* AuCuSbBi [P3m1]: PET-OMat-S (machine-learned potential) Voigt–Reuss–Hill shear modulus 16.45 GPa, Hill-averaged Young's modulus 45.96 GPa, second-order elastic constant C11 94.68 GPa, second-order elastic constant C12 68.99 GPa, second-order elastic constant C13 55.50 GPa, second-order elastic constant C33 117.1 GPa
* MnMgC2O6 [R-3, #148]: PET-OMat-S (machine-learned potential) Voigt–Reuss–Hill shear modulus 52.44 GPa, Hill-averaged Young's modulus 133.5 GPa, second-order elastic constant C11 211.9 GPa, second-order elastic constant C12 70.09 GPa, second-order elastic constant C13 57.42 GPa, second-order elastic constant C33 122.1 GPa
* Al6NP2As3 [P3m1]: MACE-MPA-0 (machine-learned potential) Voigt–Reuss–Hill shear modulus 27.62 GPa, Hill-averaged Young's modulus 74.79 GPa, second-order elastic constant C11 107.5 GPa, second-order elastic constant C12 73.76 GPa, second-order elastic constant C13 60.71 GPa, second-order elastic constant C33 170.8 GPa
* alpha-cristobalite SiO2 [P41212]: PET-OMAD-S (machine-learned potential) Voigt–Reuss–Hill shear modulus 37.87 GPa, Hill-averaged Young's modulus 55.61 GPa, second-order elastic constant C11 50.57 GPa, second-order elastic constant C12 1.77 GPa, second-order elastic constant C13 -8.37 GPa, second-order elastic constant C33 40.23 GPa [measured: shear modulus 39.1 GPa (α-cristobalite, 298 K, isotropic average), Young's modulus 65 GPa (low cristobalite, 296 K), C11 59.4 GPa (single crystal, Brillouin scattering), C12 3.8 GPa (Brillouin scattering), C13 -4.4 GPa (Brillouin scattering), C33 42.4 GPa (Brillouin scattering)]
* Si8CGe7 [C2, #5]: PET-MAD-S 1.6 (machine-learned potential) Voigt–Reuss–Hill shear modulus 58.65 GPa, Hill-averaged Young's modulus 144.2 GPa, polycrystalline Poisson's ratio ν (Hill average) 0.230, hardness (Vickers, empirical estimate) 8.856 GPa, longitudinal wave velocity of the polycrystalline aggregate 6.499 km s⁻¹, S-wave velocity of the polycrystalline material 3.850 km s⁻¹
* wurtzite indium monoarsenide [P63mc, #186]: GFN1-xTB (tight binding) Voigt–Reuss–Hill shear modulus 14.68 GPa, Hill-averaged Young's modulus 40.31 GPa, second-order elastic constant C11 73.50 GPa, second-order elastic constant C12 44.45 GPa, second-order elastic constant C13 37.87 GPa, second-order elastic constant C33 90.94 GPa [measured: InAs (F-43m): shear modulus 30.5 GPa (isotropic average), Young's modulus 74 GPa]
* Ni5CoOsMn [Pmm2, #25]: MACE-MPA-0 (machine-learned potential) Voigt–Reuss–Hill shear modulus 103.3 GPa, Hill-averaged Young's modulus 265.6 GPa, polycrystalline Poisson's ratio ν (Hill average) 0.285, longitudinal wave velocity of the polycrystalline aggregate 5.699 km s⁻¹, S-wave velocity of the polycrystalline material 3.124 km s⁻¹, Debye temperature from elastic wave velocities 456.6 K
* Bi3Zr5As [P63/mcm, #193]: MACE-MPA-0 (machine-learned potential) Voigt–Reuss–Hill shear modulus 63.41 GPa, Hill-averaged Young's modulus 159.5 GPa, second-order elastic constant C11 212.1 GPa, second-order elastic constant C12 74.43 GPa, second-order elastic constant C13 68.85 GPa, second-order elastic constant C33 152.3 GPa
* SnFe2PbO6 [P4/mmm, #123]: PET-OMat-S (machine-learned potential) Voigt–Reuss–Hill shear modulus 55.07 GPa, Hill-averaged Young's modulus 146.2 GPa, second-order elastic constant C11 176.6 GPa, second-order elastic constant C12 123.9 GPa, second-order elastic constant C13 114.0 GPa, second-order elastic constant C33 217.4 GPa
* chalcopyrite magnesium silicon diphosphide: SevenNet-l3i5 (machine-learned potential) Voigt–Reuss–Hill shear modulus 28.81 GPa, Hill-averaged Young's modulus 75.93 GPa, second-order elastic constant C11 103.3 GPa, second-order elastic constant C12 53.95 GPa, second-order elastic constant C13 58.27 GPa, second-order elastic constant C33 81.21 GPa
* PtSnS2Te2 [Cm, #8]: PET-MAD-S 1.6 (machine-learned potential) Voigt–Reuss–Hill shear modulus 19.99 GPa, Hill-averaged Young's modulus 51.01 GPa
* Hg5S3Se2 [R3m, #160]: MACE-MPA-0 (machine-learned potential) Voigt–Reuss–Hill shear modulus 13.30 GPa, Hill-averaged Young's modulus 36.22 GPa, polycrystalline Poisson's ratio ν (Hill average) 0.362, longitudinal wave velocity of the polycrystalline aggregate 2.904 km s⁻¹, S-wave velocity of the polycrystalline material 1.351 km s⁻¹, Debye temperature from elastic wave velocities 148.0 K
* ZnMgO2 [Pmn21, #31]: MACE-MPA-0 (machine-learned potential) Voigt–Reuss–Hill shear modulus 43.86 GPa, Hill-averaged Young's modulus 117.8 GPa
* Ni9MnFe2 [Cmmm, #65]: MACE-MPA-0 (machine-learned potential) Voigt–Reuss–Hill shear modulus 101.0 GPa, Hill-averaged Young's modulus 260.0 GPa, polycrystalline Poisson's ratio ν (Hill average) 0.287, longitudinal wave velocity of the polycrystalline aggregate 6.291 km s⁻¹, S-wave velocity of the polycrystalline material 3.437 km s⁻¹, Debye temperature from elastic wave velocities 509.3 K
* Cd4S3Se [P3m1, #156]: Stillinger-Weber (force field) Voigt–Reuss–Hill shear modulus 38.66 GPa, Hill-averaged Young's modulus 95.23 GPa, second-order elastic constant C11 112.7 GPa, second-order elastic constant C12 34.46 GPa, second-order elastic constant C13 30.11 GPa, second-order elastic constant C33 117.2 GPa
* Al3MgB8 [C2/m, #12]: PET-OMat-S (machine-learned potential) Voigt–Reuss–Hill shear modulus 118.5 GPa, Hill-averaged Young's modulus 292.2 GPa, highest Γ-point phonon frequency of the simulation cell 921.6 1/cm, configurational energy (Pmmm ordering taken as zero) 3.029 meV per atom
* FeRuTa2 [P4/mmm, #123]: MACE-MPA-0 (machine-learned potential) Voigt–Reuss–Hill shear modulus 65.42 GPa, Hill-averaged Young's modulus 179.2 GPa, second-order elastic constant C11 306.5 GPa, second-order elastic constant C12 182.8 GPa, second-order elastic constant C13 200.1 GPa, second-order elastic constant C33 279.2 GPa
* zinc-blende boron monophosphide [F-43m, #216]: DFT-LDA Voigt–Reuss–Hill shear modulus 171.9 GPa, Hill-averaged Young's modulus 387.2 GPa, second-order elastic constant C11 359.8 GPa, second-order elastic constant C12 79.20 GPa, second-order elastic constant C44 196.9 GPa [measured: shear modulus 136 GPa, Young's modulus 362 GPa (polycrystal, nanoindentation), C11 315 GPa (zincblende), C12 83 GPa (single crystal, picosecond interferometry at room temperature), C44 190 GPa (single crystal, picosecond interferometry at room temperature)]
* BaSr2Nb3O9 [P4/mmm]: MACE-MPA-0 (machine-learned potential) Voigt–Reuss–Hill shear modulus 73.62 GPa, Hill-averaged Young's modulus 192.4 GPa, second-order elastic constant C11 319.4 GPa, second-order elastic constant C12 90.33 GPa, second-order elastic constant C13 89.13 GPa, second-order elastic constant C33 317.3 GPa
* dicalcium stannate (Ca2SnO4) [P21/c, #14]: DFT (PBEsol) Voigt–Reuss–Hill shear modulus 22.11 GPa, Hill-averaged Young's modulus 56.00 GPa, polycrystalline Poisson's ratio ν (Hill average) 0.267, longitudinal wave velocity of the polycrystalline aggregate 4.097 km s⁻¹, S-wave velocity of the polycrystalline material 2.311 km s⁻¹
* La6ZnSiC2 [P4/mmm]: SevenNet-l3i5 (machine-learned potential) Voigt–Reuss–Hill shear modulus 25.24 GPa, Hill-averaged Young's modulus 66.54 GPa, second-order elastic constant C11 105.8 GPa, second-order elastic constant C12 34.83 GPa, second-order elastic constant C13 39.53 GPa, second-order elastic constant C33 110.2 GPa
* SnNaN [P63mc, #186]: RPBE Voigt–Reuss–Hill shear modulus 27.26 GPa, Hill-averaged Young's modulus 68.17 GPa, second-order elastic constant C11 125.6 GPa, second-order elastic constant C12 27.42 GPa, second-order elastic constant C13 10.66 GPa
* ZnCuMg2O4 [P4mm, #99]: SevenNet-l3i5 (machine-learned potential) Voigt–Reuss–Hill shear modulus 64.39 GPa, Hill-averaged Young's modulus 170.4 GPa, second-order elastic constant C11 269.5 GPa, second-order elastic constant C12 83.91 GPa, second-order elastic constant C13 135.8 GPa, second-order elastic constant C33 197.4 GPa
* MoTi [Cmmm, #65]: PET-OMat-S (machine-learned potential) Voigt–Reuss–Hill shear modulus 29.16 GPa, Hill-averaged Young's modulus 82.76 GPa